C2 Ge2 Hf1 Si3 (P3m1) was studied in PET-OMat-S (machine-learned potential), where its C44 equals 44.56 GPa, its Poisson's ratio (Hill) equals 0.306, its longitudinal sound speed in the polycrystalline material equals 5.599 km/s, its isotropic aggregate VS equals 2.963 km/s and its Debye temperature from elastic constants equals 382.2 K.
Al1 As1 Ga2 N2 (P3m1) was studied in MACE-MPA-0 (machine-learned potential), where its C44 equals 40.05 GPa, its Poisson's ratio (Hill) equals 0.303, its longitudinal sound speed in the polycrystalline material equals 5.470 km/s, its isotropic aggregate VS equals 2.909 km/s and its Debye temperature from elastic constants equals 397.2 K.
Fe2 Ni1 Ru1 (P4/mmm) was studied in PET-OMat-S (machine-learned potential) (remark: not the ground state), where its C44 equals 98.14 GPa and its Poisson's ratio (Hill) equals 0.354.
C1 N1 V8 (P4/mmm) was studied in MACE-MPA-0 (machine-learned potential), where its C44 equals 15.45 GPa.
Within PET-OMat-S (machine-learned potential), Co4 Fe1 Pt3 (I4/mmm) is found to have a C44 of 120.6 GPa.
Si5 Sn1 (I-4m2) (keeping the GeSi₅ lattice) was studied in GFN1-xTB (tight binding), where its C44 equals 34.41 GPa.
Within PET-OMat-S (machine-learned potential), B1 Ga1 N2 (R3m) is found to have a C44 of 129.2 GPa, a Poisson's ratio (Hill) of 0.273, a Vickers hardness (empirical model) of 18.31 GPa, a longitudinal sound speed in the polycrystalline material of 8.706 km/s, an isotropic aggregate VS of 4.865 km/s and a Debye temperature from elastic constants of 781.1 K.
YAlO₃ (yttrium monoaluminate) (R-3c) was studied in r2SCAN (remark: doubtful: the cell is unstable against strain in DFT), where its C44 equals 127.4 GPa, its Poisson's ratio (Hill) equals 0.249, its longitudinal sound speed in the polycrystalline material equals 8.422 km/s, its isotropic aggregate VS equals 4.867 km/s and its Debye temperature from elastic constants equals 744.4 K. In the lab, YAlO3 (Pnma) shows a longitudinal speed of sound of 8.13 km/s (at room temperature, from the elastic moduli and density). In the lab, YAlO3 (perovskite structure, Pnma) shows a transverse speed of sound of 4.57 km/s (polycrystal).